Cs3Bi5Cu2S10 (Pnnm): calculated and measured properties

Volume: calculated: r²SCAN+rVV10 27.34 Å³/atom | lab: 27.72 Å³/atom (diffraction)